Computed values

paramelaconite (Cu4O3) by HISS => largest on-site spin moment 0.755 μB [experiment: ordered moment = 0.46 μB (for Cu, on Cu²⁺, the only magnetic site, by neutron diffraction, on a natural single crystal)]
SrCaBi6 (#123), Ba-on-Sr substitution (BaSr), on 1 of 4 sublattice sites by DFT (PBEsol) (remark: doubtful) => average DOS within approximately ±0.4 eV of the Fermi level 0.535 states/eV per atom
Sc2Cu2In (#127) by optB86b-vdW (remark: doubtful: it includes the strain energy of another functional's geometry) => formation energy -0.40 eV atom⁻¹
Mg2NdSi2 (#123) by DFT (PBEsol) => cell length a 4.202 Å, c-axis length 5.789 Å, ρ 4.045 g/cc, average nearest-neighbor distance 2.643 Å, mean nearest-neighbour (NN) distance of neodymium for a coordination number of 16 3.380 Å
NiAlGe (110) (#216), t_film = 5.9 Å by r2SCAN meta-GGA => average nearest-neighbor distance 2.391 Å, vertical distance between the film's topmost and bottommost nuclei 3.954 Å, smallest interatomic separation 2.375 Å
ScOBr, Lu-on-Sc substitution (LuSc) in a sheet, on 1 of 8 sublattice sites by DFT (PBEsol) => valence band maximum below the vacuum level 7.21 eV
NbWSSe3 (Pmn21), sheet, 3 layers by r2SCAN meta-GGA => average DOS within approximately ±0.2 eV of the Fermi level 0.411 states/eV per atom
IrSbAs (P21/c), (001) surface, 5.9 Å film by DFT-LDA (remark: doubtful: it includes the strain energy of another functional's geometry) => γ_surf 1.32 J m⁻²
orthorhombic Mo2C by DFT-LDA => average DOS within approximately ±0.4 eV of the Fermi level 0.584 states/eV per atom
CaNiRuGe2 (#119), neutral N interstitial (N_i), 25 atoms/cell by optPBE-vdW => average DOS within approximately ±0.4 eV of the Fermi level 0.442 states/eV per atom
SrCo2Zn3 (#191), neutral vacancy on the Sr sublattice (VSr), 36-atom host supercell, chemical potentials taken from the elemental phases by vdW-DF2 (remark: doubtful: it includes the strain energy of another functional's geometry) => formation enthalpy 1.37 eV
Rh2NiInB (P4/mmm), neutral In-on-Rh antisite, 30-atom cell, from the pure elements by r2SCAN meta-GGA => formation enthalpy 3.09 eV
FrPbBi (010) (#44), t_film = 10.8 Å by PET-MAD-S 1.6 (machine-learned potential) => γ_surf 0.20 J m⁻²
Ta2WMn, thin film exposing the (100) face, approximately 9 Å thick, {110} in cubic notation by HSE12s+SOC => average DOS within approximately ±0.2 eV of the Fermi level 0.588 states/eV per atom
V3Ag2SbS6 (#157), P-on-S substitution (P_S) (3-fold site), on 1 of 18 sublattice sites by HSE06 hybrid DFT => energy of substitution 1.22 eV
Pd5Ag4 (I4/mmm), (100) surface, 16.8 Å film by PET-MAD-S 1.6 (machine-learned potential) => γ_surf 1.52 J m⁻²
Sr3HfAl2O9 (#164), Ga-on-Al substitution (GaAl), 16.7% Ga doping by r2SCAN meta-GGA => cell length a 5.529 Å, c-axis length 6.804 Å, average of the 6 shortest interatomic distances from the doping site 1.961 Å, ΔV_atom/V_atom 0.946 %
Sr5Pb3F (#69), neutral F interstitial (F_i), 36 atoms/cell by r2SCAN meta-GGA => average DOS within approximately ±0.4 eV of the Fermi level 0.580 states/eV per atom
Cu2Au3Sn (P1) by DFT-LDA (remark: doubtful: the cell and its end members may not have kept one structure) => mixing energy relative to Au5Sn and Cu5Sn in the R32 structure -5.622 meV per atom
Ca2MgNi2 (100) (#71), t_film = 10.3 Å by r2SCAN+rVV10 => γ_surf 1.10 J m⁻²
Sr2Cu6As5 (101) (#139), t_film = 12.4 Å by r2SCAN meta-GGA => average nearest-neighbor distance 2.528 Å, vertical distance between the film's topmost and bottommost nuclei 12.24 Å, smallest interatomic separation 2.357 Å
Cs4RuO4 (I4/m), (001) surface, 11.8 Å film by BEEF-vdW (remark: not the ground state; doubtful: the result may have an error that comes from the set-up or the analysis) => E_vac − E_CBM 1.82 eV
PbSe2 (#140) by HSE06 hybrid DFT => calculated electronic band gap 0.24 eV
CsPrCdSe3 (#63) by MACE-MPA-0 (machine-learned potential) => V/N 34.6 Å³/atom [experiment: volume = 32.43 Å³/atom (153 K, diffraction)]